Calculated properties

Calculations on CsScS2 [#194] with GGA-PBEsol yield a calculated energy band gap of 1.54 eV.

Calculations on HfRuCoAl [F-43m] (on the lattice of HfRuIrAl) with r²SCAN yield a calculated energy band gap of 0.00 eV.

With HSE06+D3(BJ), we obtain for Na2Ga2S3Se [#160] (lattice parameters set to In2Ga2S3Se values) a calculated energy band gap of 0.00 eV.

With DD-RSH-CAM, we obtain for CaRhO6I [#149] a calculated energy band gap of 4.84 eV.

Calculations on Sr2PtH4 [#139] with BLYP+D3(BJ)-ATM yield a calculated energy band gap of 1.23 eV.

With HSE06+D3, we obtain for ordered BeCl1.5I0.5 [#8] a calculated energy band gap of 6.56 eV.

Calculations on Cs2KLa3Te6 [#12] with HISS+SOC yield a calculated energy band gap of 2.17 eV.

Calculations on L12 Fe3Ga [Pm-3m] with HISS yield a calculated energy band gap of 0.00 eV.

With HISS, we obtain for Rb2LiBi [#63] a calculated energy band gap of 1.00 eV.

Calculations on potassium auride (KAu) [#225] with GLLB-SC yield a calculated energy band gap of 5.35 eV.

Calculations on BaAgAl3 [#107] (lattice parameters set to BaAgGa3 values) with MS1 yield a calculated energy band gap of 0.00 eV.

Calculations on zirconium trisulphide (ZrS3) [#11] (ε = +3% along [010], all other strain components zero) with HSE06+D3(BJ) yield a calculated energy band gap of 2.10 eV. In the lab, unstrained ZrS3 (monoclinic, P21/m) shows an optical gap of 2.17 eV (single crystal, optical transmission).

With r²SCAN+rVV10, we obtain for GeIn2Te4 [#166] (lattice parameters set to GeBi2Te4 values) a calculated energy band gap of 0.00 eV.

With HSE06, we obtain for KRbAl2S4 [Pm] a calculated energy band gap of 4.17 eV.

Calculations on chalcopyrite CuGaS2 [I-42d] (-2% uniaxial strain along [110]) with HSE06 yield a calculated energy band gap of 2.18 eV. When unstrained CuGaS2 (chalcopyrite, I-42d) is measured, the band gap is 2.53 eV (298 K, direct).

Calculations on ZrFeRhGa [#216] (+0.75% biaxial strain parallel to (001)) with HSE06 (remark: doubtful) yield a calculated energy band gap of 0.79 eV.

Calculations on TiAl3 [P4/mmm] with HISS yield a calculated energy band gap of 0.00 eV. When TiAl3 (phase not stated) is measured, the band gap is 0 eV (metallic, no gap).

Calculations on SrHfAu2 [#123] with HSE06 yield a calculated energy band gap of 0.00 eV.

With HLE17, we obtain for Hf2Ni2AlSb [#122] a calculated energy band gap of 0.28 eV.

Calculations on Rb2Li2ThO4 [#12] ((010) biaxial strain, ε_∥ = +2.25%, ε_⊥ = 0) with HSE06 yield a calculated energy band gap of 4.76 eV.

Calculations on ordered TiGe0.5Si0.5 [#38] with HSE06 yield a calculated energy band gap of 0.00 eV.

With DD-r²SCANH+SOC, we obtain for post-perovskite magnesium metagermanate a calculated energy band gap of 6.20 eV. When MgGeO3 (Pbca) is measured, the optical gap is 5.68 eV (polycrystal, 295 K, diffuse reflectance).

Calculations on V3WAl2C2 [#156] with MS-PBEl yield a calculated energy band gap of 0.00 eV.

Calculations on SnHgS2 [P-3m1] with HSE06 yield a calculated energy band gap of 0.48 eV.

With HSE06, we obtain for zinc telluride (ZnTe) (under uniaxial strain of +1.5% in the [111] direction) a calculated energy band gap of 2.16 eV. In experiments on unstrained ZnTe (F-43m), the band gap is 2.26 eV (298 K).

With evGW0@r²SCAN, we obtain for alpha-vanadia [#59] (ε = +4.5% along [010], all other strain components zero) a calculated energy band gap of 4.03 eV. Measurements on unstrained V2O5 (Pmmn) find a band gap of 2.23 eV.

Calculations on Mg3SSe2 [#71] (-2% biaxial strain parallel to (001)) with SOGGA11 yield a calculated energy band gap of 2.02 eV.

With HSE06, we obtain for K2PbSnSb2 [#156] (lattice parameters set to K2PbSnAs2 values) a calculated energy band gap of 0.81 eV.

Calculations on CdAlSiN3 [#4] (-1.5% biaxial strain parallel to (100)) with HSEsol yield a calculated energy band gap of 3.40 eV.

With TASK, we obtain for ordered ZnSe0.25Te0.75 [#115] a calculated energy band gap of 2.45 eV.

Calculations on ScTiCu [#129] with r²SCAN yield a calculated energy band gap of 0.00 eV.

Calculations on Sc3Ir2Cu [#123] with LDA yield a calculated energy band gap of 0.00 eV.